DFT results

formula; space group; case; measured; functional; calculated smallest direct gap [eV]
AlGa2Sc3N6; P3m1; -; -; GW (G0W0@PBE); 3.567
Sn4SrBa3O12; Pmm2; +1.2% uniaxial strain parallel to [100]; -; PBE+D3(BJ); 1.075
Mo4Se5S3; Cm; +1% uniaxial strain parallel to [010]; -; rev-vdW-DF2; 1.377
beta-cristobalite SiO2; I-42d; at 5 GPa; SiO2 (P42/mnm) at ambient pressure: optical gap 8.75 eV (single crystal, 290 K, optical absorption threshold); GGA-PBE; 6.276
Cs2NaYCl6; Fm-3m; -; -; optB88-vdW; 5.094
AlGaN2; P3m1; (0001) plane strained biaxially by -1.5%; -; HSE06@PBE; 4.304
hexagonal InGaO3; P63/mmc; +1.5% uniaxial strain along [0001]; unstrained InGaO3 (β-Ga2O3 type, C2/m): band gap 3.3 eV (approximate); PBE0@PBE; 4.035
SiC3; Imm2; -; -; GFN1-xTB (tight binding); 1.371